Compound, Space group, System, Theory, Result, measured
DyAlO3, Pnma, -, r2SCAN meta-GGA, density 7.78 g/cm³; energy above competing phases -9 meV/atom, "density 7.702 g/cm³ (perovskite, from unit-cell volume)"
La2HgS4, C2/m, -, perturbation theory (r2SCAN), "electronic permittivity, as AMSET was given it 5.6", -
BiMgF6, R-3, -, HSE06 hybrid DFT, computed band gap 0.91 eV, -
kesterite-type copper zinc germanium sulfide, -, -, HSE06 hybrid DFT, computed band gap 2.00 eV, "band gap 2.07 eV (300 K, optical transmission)"
MoRh2, Pnma, -, r2SCAN meta-GGA, "resistivity at 300 K of a square wire 8 nm wide in r2SCAN, with any correction for spin-orbit coupling 31.0 μΩ cm; Drude lifetime of the electrons at 300 K in r2SCAN, with any correction for spin-orbit coupling 13.3 fs; phonon-limited resistivity at 77 K by Ziman's formula in r2SCAN, with any correction for spin-orbit coupling 2.79 μΩ cm; plasma energy in r2SCAN, with any correction for spin-orbit coupling 3.99 eV; rise of the phonon-limited resistivity with temperature at 300 K in r2SCAN, with any correction for spin-orbit coupling 0.375 % per K; ratio of the highest to the lowest resistivity by direction 1.64", -
ordered PbTe0.5S0.5, R-3m, "temperature: 600, bands: hse06", "Boltzmann transport with scattering in proportion to the density of states (r2SCAN's bands fitted to HSE06's, with spin-orbit coupling)", "Seebeck coefficient without doping at 600 K, with scattering in proportion to the density of states 57 μV/K", -
ZnBeSe2, I-42d, -, "derived from AMSET without the carriers' screening of phonons (r2SCAN's bands fitted to HSE06's, with spin-orbit coupling), and from the phonons' Boltzmann equation (r2SCAN+rVV10)", peak figure of merit with electrons at 900 K for the lattice scaled from 300 K 0.272, -
Hf2AgN, P63/mmc, -, HSE06 hybrid DFT, density 12.25 g/cm³; energy above competing phases 102 meV/atom, -
Sb2SeS2, Pnma, -, r2SCAN with independent particles and HSE06's gap, spread of the onset of absorption between polarisations 0.14 eV; electronic permittivity by independent particles 23.91; limiting solar efficiency of a film 500 nm thick 6.2 %; absorption coefficient at 589 nm 41.00 per μm, -
Ti3ON, Imm2, spin-orbit: if heavy, linear response in r2SCAN, electron-phonon coupling λ 0.69, -
PdSe (palladium(II) selenide), P42/m, -, r2SCAN+rVV10, bulk modulus 109 GPa, -
ordered Mn2Ga0.5Al2.5, P4/mmm, -, r2SCAN meta-GGA, density 4.96 g/cm³; energy above competing phases 43 meV/atom; cohesive energy 3.61 eV/atom; states at Fermi level 0.33 per eV per atom, -
ordered In0.5Ga0.5N, I-42d, -, HSE06+D3, computed band gap 1.64 eV, "In0.5Ga0.5N (alloy, wurtzite, P63mc): band gap 1.75 eV (film, 295 K, optical absorption)"
(105)-oriented α-tungsten monoboride surface, I41/amd, -, r2SCAN meta-GGA, work function 4.96 eV, -
Bi5Cu4S10, C2/m, "wavelength: 555, thickness: 200", DFT (PBEsol), least plasma energy over polarisations 0.64 eV; ratio of the second-greatest to the greatest of the three principal plasma energies 0.83; reflectance at 555 nm 46 %; plasmonic quality −ε1/ε2 at 555 nm 0.00; lightness L* 73.5; redness a* 0.00, -
chalcopyrite zinc germanium phosphide, I-42d, -, r2SCAN meta-GGA, electronic permittivity by r2SCAN 10.56, electronic permittivity 10.07 (chalcopyrite)